| formula | symmetry | system | functional | V/N [Å³ per atom] | experiment |
|---|---|---|---|---|---|
| β-cristobalite SiO2 | No. 122 | +2.4% isotropic strain within the (100) plane | DFT-r2SCAN | 15.9 | unstrained SiO2 (P3221): volume 12.54 Å³/atom (diffraction) |